Calculated properties

Crystal, Space group, Case, Theory, Remark, Result, lab value
monoclinic niobium(IV) telluride, -, -, PET-OMAD-S (machine-learned potential), -, atomic volume 25.4 Å³ per atom, volume 26.20 Å³/atom (diffraction)
Ag2ZnSiO4, Pc, "Ge substituting for Si, 1 in 4", r²SCAN, -, a 5.490 Å; cell length b 5.489 Å; cell parameter along the c axis 8.826 Å; lattice volume change on a per-atom basis 1.438 %, -
face-centered cubic cobalt metal, -, "(111) slab, t_film = 18.3 Å", PET-OMat-S (machine-learned potential), -, surface energy 2.06 J/m², Co (Fm-3m): mean surface energy 1.95 J/m² (solid at melting point)
1T-platinum disulphide, -, "2D sheet, 4-layer slab", HSE06@PBE, -, IP 5.87 eV, -
Ta2NbC3, "P-3m1, #164", "(10-10) slab, t_film = 5.4 Å", GGA-PBEsol, -, surface energy 3.64 J/m², -
Fe6PtGe, "P4/mmm, #123", -, DFT-LDA, -, magnetic moment per atom 1.73 μB/atom, -
OsSe2, Pa-3, "(001) surface, 11.9 Å film", GGA-PBE, -, E_vac − E_CBM 4.62 eV, -
ordered TaGa0.5Al0.5, "Pmmm, #47", -, r²SCAN, doubtful: it includes the strain energy of another functional's geometry, E_f -0.22 eV/atom, -
Cs2PbCdCl6, P4/mmm, -, r²SCAN, -, E_f -1.75 eV/atom, -
ordered Hg0.5Zn0.5S0.5Se0.5, "P3m1, #156", "(11-20) slab, t_film = 4.0 Å", GGA-PBEsol, -, E_vac − E_CBM 3.85 eV, -
GeBiSbTe4, "R3m, #160", "2D sheet, 1L nanosheet", HSE06@PBE, doubtful, E_vac − E_CBM 4.20 eV, -
dipalladium silicide (Pd2Si), "P31m, #157", "neutral silicon on the palladium site (4-fold site), Pd-rich environment, 27 atoms per supercell", GGA-PBEsol, doubtful: it includes the strain energy of another functional's geometry, formation energy 4.87 eV, -
MgLaGa, "P31m, #157", "neutral lanthanum on the gallium site (next to 6 La and 3 Mg), 27-atom cell, chemical potentials of the pure elements", PET-OMat-S (machine-learned potential), -, formation energy 2.68 eV, -
ordered NiP0.5As0.5, "C2/m, #12", "(010) slab, t_film = 7.0 Å", GGA-PBEsol, -, average nearest-neighbor distance 2.212 Å; film thickness (nucleus to nucleus) 5.905 Å; shortest nearest-neighbor distance 2.140 Å, -
Ag2AlGaTe4, I-4, -, WC, -, electron effective mass 0.06 mₑ, -
RhCo3, "P-6m2, #187", -, PET-OMat-S (machine-learned potential), -, atomic volume 11.8 Å³ per atom, -
titanium(III) nitride (TiN), "P-6m2, #187", "(11-20) slab, t_film = 7.2 Å", GGA-PBEsol, -, computed energy gap 0.00 eV, "bulk TiN (rock-salt (B1), Fm-3m): band gap 0 eV (a metal, no gap)"
Mg2Zr3O8, "P63mc, #186", "neutral oxygen vacancy (next to 1 Mg and 3 Zr), simulation box of 26 atoms", r²SCAN, -, average displacement of first-nearest-neighbor atoms away from the defect site -0.022 Å; largest displacement magnitude among host-lattice atoms 0.136 Å, -
ordered Ba0.5Sr0.5Hf0.5Ti0.5O3, "Pmm2, #25", -, SevenNet-0 (machine-learned potential), -, "polycrystalline shear modulus in the Voigt-Reuss-Hill approximation 81.43 GPa; Hill Young's modulus EH 203.5 GPa; largest normal-mode wavenumber at the simulation cell's Brillouin-zone center 757.2 cm^-1; polycrystalline Poisson's ratio ν (Hill average) 0.250; longitudinal sound velocity vl (polycrystalline) 6.080 km s⁻¹; speed of sound (shear waves, polycrystal) 3.512 km s⁻¹", -
B2 TiCo, Pm-3m, -, GGA-PBE, -, electronic DOS in a window of about ±0.2 eV centered on the Fermi energy 0.904 states/eV per atom; average electron speed at the Fermi level 3.395 10⁵ m/s; degree of spin polarisation around EF 41.93 %; largest local magnetic moment (spin contribution) 0.948 μB, -
tin(II) oxide (SnO), "Pnma, #62", "2D sheet, 2-layer slab", rVV10, -, cleavage energy 0.40 J/m², -
ordered Ga0.4Al0.6P0.4As0.6, "Imm2, #44", "(100) slab, t_film = 6.0 Å", GGA-PBEsol, doubtful: it includes the strain energy of another functional's geometry, surface energy 0.92 J/m², -
ordered In0.75Ga0.25Se0.5S0.5, "P3m1, #156", with +1.5% equibiaxial strain applied parallel to (0001), r²SCAN+D3(BJ)-ATM, -, computed largest energy gap near the Fermi level 0.507 eV; computed E_gap (HOMO-LUMO) 0.507 eV, -
θ-tantalum(III) nitride, "P-6m2, #187", "neutral tantalum vacancy, simulation box of 36 atoms", r²SCAN, -, electronic DOS in a window of about ±0.4 eV centered on the Fermi energy 0.170 states/eV per atom, -
InAl2BSb4, R3m, "Be substituting for B, 1 in 4", PET-MAD-S 1.6 (machine-learned potential), -, ΔE_sub -1.47 eV, -
LaSbTe, "P4/nmm, #129", "(100) slab, t_film = 11.1 Å", PW91, doubtful, electronic DOS in a window of about ±0.2 eV centered on the Fermi energy 0.511 states/eV per atom, -
barium tritelluride (BaTe3), "P-421m, #113", "(100) slab, t_film = 11.9 Å", GGA-PBEsol, -, E_vac − E_CBM 4.04 eV, -
rock-salt LiBr, Fm-3m, "(001) surface, 10.8 Å film", DFT-LDA, -, E_vac − E_CBM 1.83 eV, -
HfWC, P3m1, "neutral C vacancy, 27-atom cell, from the pure elements", GGA-PBEsol, -, formation energy 2.68 eV, -
fluorite-type platinum dialuminide, "Fm-3m, #225", -, GGA-PBE, -, a 5.944 Å; D_calc 7.878 g/cc; average nearest-neighbor distance 2.574 Å; shortest nearest-neighbor distance 2.574 Å, "a = 5.923 Å (polycrystal, XRD), density 7.963 g/cm³ (X-ray)"
LiTi2O4, I41/amd, -, r²SCAN, -, a 5.928 Å; cell parameter along the c axis 8.383 Å, -
B1 indium mononitride, -, "(001) slab, t_film = 7.1 Å", PW91, -, work function φ 4.37 eV, -